First-principles data

AlHgZr2 in P4/mmm, no. 123 was studied in DFT-PBEsol, where its heat of formation equals -0.41 eV atom⁻¹.
NiTa in Pnma, no. 62 was studied in hybrid DFT (HSE06), where its lowest zone-center optical phonon frequency (negative if imaginary) equals 74.99 cm⁻¹.
Cu4Zr6ScY in I4mm, no. 107 was studied in DFT (r2SCAN), where its DOS within ~0.4 eV of EF equals 0.897 states/eV per atom.
MnTlAgTe2 in F222, no. 22 was studied in DFT-PBEsol, where its mh* (harmonic average over directions) equals 0.404 m0 and its max. atomic spin moment ms equals 3.907 μB.
Within DFT (LDA), chalcopyrite silver gallium telluride (remark: doubtful: the gap is so narrow that the bands may be inverted) is found to have a mh* (harmonic average over directions) of 0.065 m0.
Ni3CoTi4 in P-1, no. 2 (38% unlike-species pairs, P-1 ordering) was studied in r2SCAN+rVV10, where its DOS within ~0.4 eV of EF equals 0.716 states/eV per atom and its ΔE relative to the Cm ordered structure (50% unlike pairs) equals -2.253 meV atom⁻¹.
YLa2SbP in Pmc21, no. 26 was studied in vdW-DF3-opt1 (remark: doubtful: it includes the strain energy of another functional's geometry), where its heat of formation equals -1.16 eV atom⁻¹.
Within DFT (r2SCAN), AlAg2MgBa in I-4m2, no. 119 (+1% [110] uniaxial strain) is found to have an atomic volume of 25.0 Å^3/atom.
Within HSE06+D3, C7H5BrO2 in P21, no. 4 is found to have a calculated minimum direct band gap of 3.320 eV.
AgZrF6 in Fm-3m, no. 225 was studied in LAK (remark: doubtful: it includes the strain energy of another functional's geometry), where its heat of formation equals -3.03 eV atom⁻¹.
antimony pentachloride in P21/c, no. 14 (pressure: 1 GPa) was studied in HISS, where its average electron effective mass equals 1.10 m0.
Within MS0, anatase titania (-1.5% [100] uniaxial strain) is found to have a calculated E_gap of 2.71 eV. In experiments on unstrained TiO2 (I41/amd), the band gap is 3.4 eV.